First-principles data

- Ag2In2TeSe3 (Fmm2): r²SCAN cell volume per atom 29 Å^3/atom
- Ag2SiTeO6 (R3), +1.2% biaxial strain in the (0001) plane: DFT-LDA (remark: doubtful) energy difference ΔE with respect to the unstrained lattice 2.883 meV atom⁻¹
- WMoSe3Te (P3m1): PBE+D3(BJ) lattice parameter a 3.331 angstrom, unit-cell edge length c 13.01 angstrom, ρ 8.558 g/cm^3, mean nearest-neighbour (NN) spacing 2.566 angstrom
- LuAuSn (F-43m), at 2 GPa: GGA-PBE calculated VBM–CBM gap 0.0 eV
- Hf2GeSiO8 (Pmmm): HSE06@PBE calculated minimum direct band gap 3.096 eV
- CoO (R3m), -3% biaxial strain in (0001), no Poisson relaxation: GGA-PBEsol (remark: doubtful: the cells may differ in a second way, such as a distortion that only some of them made, so their differences needn't come from the stated change) net spin moment 0.0 Bohr magnetons per atom
- ZrO2 (P42/nmc), +3.6% biaxial strain in the (001) plane: GW (G₀W₀@LDA) calculated VBM–CBM gap 4.9 eV [lab value: unstrained ZrO2 (tetragonal, P42/nmc): band gap = 5.8 eV]
- Si2N2O (Cmc21), at 5 GPa: GGA-PBEsol (remark: doubtful) direction-averaged hole mass m_h (harmonic mean) 3.485 m_e
- alpha-Li3N, -1% biaxial strain parallel to (0001): GGA-PBEsol (remark: doubtful) ε_s 11 [lab value: unstrained Li3N (P6/mmm): static permittivity = 10.5 (in the basal plane, infrared reflectivity)]
- TaPt4S10 (C2/m), -2% biaxial strain parallel to (100): PBE+D3(BJ) longest S bond length in the first coordination shell 2.478 angstrom, ε_zz (z normal to the (100) plane) 1.911 %
- Ge5Si (P3m1), +2% biaxial strain parallel to (0001): PET-MAD-S 1.6 (machine-learned potential) cell volume per atom 23 Å^3/atom
- SrGa2 (P6/mmm): GGA-PBEsol average DOS within approximately ±0.2 eV of the Fermi level 0.437 states/eV per atom, avg. Fermi velocity v_F 5.632 10⁵ m/s
- RbAg3O2 (P-3m1): GGA-PBE direction-averaged hole mass m_h (harmonic mean) 0.756 m_e
- LiCuCl2 (R-3m), at 6 GPa: r²SCAN lattice parameter a 3.510 angstrom, unit-cell edge length c 16.91 angstrom, ρ 3.904 g/cm^3, mean nearest-neighbour (NN) spacing 2.465 angstrom, minimum distance from Cl to its nearest neighbors 2.461 angstrom, longest Cl bond length in the first coordination shell 2.475 angstrom
- C16 Zr2Rh: BLYP cell volume per atom 21 Å^3/atom
- W2MoGeSi5 (Cm): WC calculated VBM–CBM gap 0.0 eV
- tetragonal rutile SnO2, +0.8% strain applied along the [001] axis: GGA-PBEsol lattice parameter a 4.748 angstrom, unit-cell edge length c 3.232 angstrom, ρ 6.871 g/cm^3, mean nearest-neighbour (NN) spacing 2.058 angstrom, minimum distance from O to its nearest neighbors 2.058 angstrom, longest O bond length in the first coordination shell 2.073 angstrom [lab value: unstrained SnO2 (cassiterite, P42/mnm): density = 6.95 g/cm³ (single crystal); unstrained SnO2 (tetragonal, P42/mnm): a = 4.738, c = 3.187 Å]
- Sn2HfTiO6 (I4mm), at 8 GPa: RPBE cell volume per atom 13 Å^3/atom
- Ba2SrV2O6 (I4/mmm): PBE+U calculated gap between occupied and unoccupied bands at the sampled k-points (may overestimate the band gap, reported as 0 below 0.1 eV) 0.33 eV
- MnSe2 (Pa-3), +3% biaxial strain parallel to (001): DFT-LDA (remark: not the ground state) calculated VBM–CBM gap 0.0 eV
- FeCo2Ni (P4mm): GGA-PBE cell volume per atom 11 Å^3/atom
- Pb3MgSnS5 (I4mm): DFT-LDA calculated VBM–CBM gap 0.2 eV
- CdBi4Te7 (P-3m1), at 4 GPa: B3LYP calculated VBM–CBM gap 0.9 eV
- GdCo5 (P6/mmm): WC net spin moment 2.3 Bohr magnetons per atom [lab value: saturation moment per atom = 0.29 μB (CaCu5 type hexagonal, single crystal, 4 K, SQUID magnetometry)]